DFT results

With LDA, we obtain for rock salt ZrN (remark: without LO-TO splitting) a highest optical phonon frequency at Γ of 514 1/cm. Calculations on Hf1 Pt1 Si2 (Pmn2<sub>1</sub>, No. 31) (+3% equibiaxial strain in (100)) with PBE yield a density of states N(E) averaged over approximately E<sub>F</sub> ± 0.2 eV of 0.280 states/eV per atom, a strain energy of 12.86 meV per atom and an average in-plane normal stress (+ tensile, − compressive) of 1.800 GPa. Calculations on CsSbP2O8 (P-3) (-1.6% uniaxial strain along [0001]) with PBEsol yield a V/N of 15.5 Å^3/atom. Measurements on unstrained CsSbP2O8 (P-3) find a volume of 15.50 Å³/atom (293 K, diffraction). With LDA, we obtain for RuO2 (P42/mnm) a V/N of 10.0 Å^3/atom. Experimentally, RuO2 (P42/mnm) has a volume of 10.46 Å³/atom (diffraction). Calculations on Co1 Cu1 (P-6m2, No. 187) ([11-20] axis strained uniaxially by +2%) with LDA yield a density of states N(E) averaged over approximately E<sub>F</sub> ± 0.2 eV of 1.041 states/eV per atom, an average Fermi velocity of 3.120 10⁵ m/s, a spin polarization around the Fermi energy of -68.09 %, a largest local spin magnetic moment μ<sub>spin</sub> of 1.560 μB, a strain energy of 2.768 meV per atom and a uniaxial normal stress (compression negative) of 3.674 GPa. With PBE, we obtain for Sc2GaAl2Sb5 (Cm) (Cm order with 50% unlike pairs) (remark: doubtful: it includes the strain energy of another functional's geometry) an energy relative to the Imm2 ordering of 2.212 meV per atom. With r2SCAN, we obtain for C6 Si5 Sn1 (C2, No. 5) (+2.4% (100) biaxial strain, out-of-plane dimension fixed) (remark: doubtful) a conduction-band effective mass of 0.30 m₀. With r2SCAN, we obtain for a nanosheet of Bi1 S4 Sb1 Sn1 a nearest-neighbor distance averaged over all atoms of 2.775 Å, a thickness between the outermost atoms of 9.944 Å, a unit cell dimension a of 3.998 Å and a ⟨d<sub>NN</sub>⟩ (Bi site, 6-fold coordination) of 2.857 Å.